CsPbI2Br (space group Pnma), on the r2SCAN+rVV10 structure
functional: r2SCAN+rVV10 with independent particles and HSE06's gap, where absorption reaches 1 per μm
calculated E_g (optical): 2.50 eV

zirconium tungstate (space group P213), on the r2SCAN structure
functional: r2SCAN with independent particles and HSE06's gap, where absorption reaches 1 per μm
remark: by direct transitions alone, 0.07 eV above the indirect gap
calculated E_g (optical): 5.27 eV
experiment: band gap 4.0 eV (powder)

CsInTe2 (space group C2/c), on the r2SCAN+rVV10 structure
functional: r2SCAN+rVV10 with independent particles and HSE06's gap, where absorption reaches 1 per μm
calculated E_g (optical): 2.40 eV
experiment: CsInTe2 (I4/mcm): band gap 2.16 eV

bixbyite-type thulium(III) sulfide, on the r2SCAN structure
functional: r2SCAN with independent particles and HSE06's gap, where absorption reaches 1 per μm
remark: 4f levels left out
calculated E_g (optical): 3.89 eV
experiment: Tm2S3 (cubic): band gap 2.43 eV

Ba5In4Te4S7 (space group Imm2), on the r2SCAN+rVV10 structure
functional: r2SCAN+rVV10 with independent particles and HSE06's gap, where absorption reaches 1 per μm
calculated E_g (optical): 2.42 eV
experiment: band gap 2.13 eV (optical absorption edge)

olivine lithium iron phosphate, on the r2SCAN+U structure
functional: r2SCAN+U with independent particles and HSE06's gap, where absorption reaches 1 per μm
calculated E_g (optical): 4.29 eV

α-cadmium phosphide, on the r2SCAN structure
functional: G0W0 and the Wannier-Mott model, for the lowest exciton, which may be dark or indirect
remark: with the binding by the Wannier–Mott model
calculated E_g (optical): 0.44 eV
experiment: band gap 0.53 eV (300 K)

PrScO3 (space group Pnma), on the r2SCAN structure
functional: r2SCAN with independent particles and HSE06's gap, where absorption reaches 1 per μm
remark: 4f levels left out
calculated E_g (optical): 6.15 eV
experiment: band gap 4.74 eV

rhombohedral silver tantalate (space group R3c), on the r2SCAN structure
functional: r2SCAN with independent particles and HSE06's gap, where absorption reaches 1 per μm
remark: by direct transitions alone, 0.11 eV above the indirect gap
calculated E_g (optical): 3.55 eV

Pb3(B3O7)(NO3) (space group Pnma), on the r2SCAN structure
functional: G0W0 and the Bethe-Salpeter equation, for the lowest exciton, which may be dark or indirect
calculated E_g (optical): 3.15 eV

Hg3AsS4Br (space group P63mc), on the r2SCAN structure
functional: r2SCAN with independent particles and HSE06's gap, where absorption reaches 1 per μm
remark: by direct transitions alone, 0.25 eV above the indirect gap
calculated E_g (optical): 2.62 eV
experiment: band gap 2.43 eV (optical absorption)

strontium selenate (space group P21/c), on the r2SCAN structure
functional: r2SCAN with independent particles and HSE06's gap, where absorption reaches 1 per μm
calculated E_g (optical): 6.68 eV